2-MnP4 (No. 2) by PET-OMat-S (machine-learned potential) => atomic volume 14.5 Å^3/atom; vs experimental value: volume = 14.61 Å³/atom (diffraction)
Au2Cu (P-3m1), neutral Au vacancy, 27-atom cell by PBEsol (remark: doubtful) => N(E) within ~0.4 eV of EF 0.324 states/eV per atom
In2AlP2Sb (Imm2) by r2SCAN => atomic volume 26.8 Å^3/atom
PbCdSeTe (No. 160), neutral Se on the Te site, under +3% of biaxial strain in the (0001) plane (on the ordered crystal's own axes), 28-atom cell, from the pure elements by PET-OMat-S (machine-learned potential) => formation energy -0.32 eV
Si13C3 (No. 6), Si-site Sb (site 11 of 13), 7.69% Sb by GFN1-xTB (tight binding) => N(E) within ~0.4 eV of EF 0.245 states/eV per atom
Ta2WRu (P4/mmm), Mo substituting for Ta, 1 in 16 by PBEsol => substitution energy 0.88 eV
Zn4Te3Se (No. 215) by PBEsol (remark: doubtful) => low-frequency dielectric constant 11.6
(010) alpha-LiBO2 surface, 8.7 Å film by AM05 => electron affinity (EA) 0.70 eV
(010) Al5PAs3Sb surface (No. 44), 6.1 Å film by r2SCAN (remark: doubtful: it includes the strain energy of another functional's geometry) => surface energy σ 0.87 J/m2
(001) Co2GeSi surface (No. 4), 4.6 Å film by PBE => surface energy σ 1.77 J/m2
zinc telluride ZnTe (No. 216), (110) slab, 4.4 Å film by HSE06@PBE => electron affinity (EA) 2.78 eV; vs experimental value: ZnTe (F-43m): electron affinity = 3.5 eV (approximate value)
Pt2AuAg intermetallic (No. 12) by PBEsol => lowest optical-branch frequency at the BZ center (negative for an imaginary mode) 70.37 cm^-1
scandium indium nitride ScInN2 (No. 166), neutral Sc vacancy defect, under -2% of biaxial strain in the (0001) plane ({111} on the underlying cubic axes), 28-atom cell by PBEsol => net spin magnetic moment per cell 0.964 μB, maximum spin magnetic moment on a single atom 0.070 μB
NaAu intermetallic (No. 221) by r2SCAN => atomic volume 20.7 Å^3/atom
(11-20) MnZnOS surface (No. 156), 7.3 Å film by PBE => IP 4.53 eV
CsPbICl2 (No. 123) by r2SCAN => crystal density 4.322 g/cm³, average nearest-neighbor distance ⟨dNN⟩ 3.151 Å, unit cell dimension a 5.696 Å, lattice constant c 6.371 Å, avg. distance from Cl to its 2 NNs 2.848 Å, avg. distance from I to its 2 NNs 3.186 Å